Computed values

crystal, space group, functional, result, experiment
CsLi4F5, C2/m, DFT (PBE), E_form -2.85 eV/atom, -
PbWO4, "Cmc21, orthorhombic", HSE06 hybrid DFT, V/N 14.0 Å³ per atom, "PbWO4 (I41/a): volume 15.04 Å³/atom (290 K, diffraction)"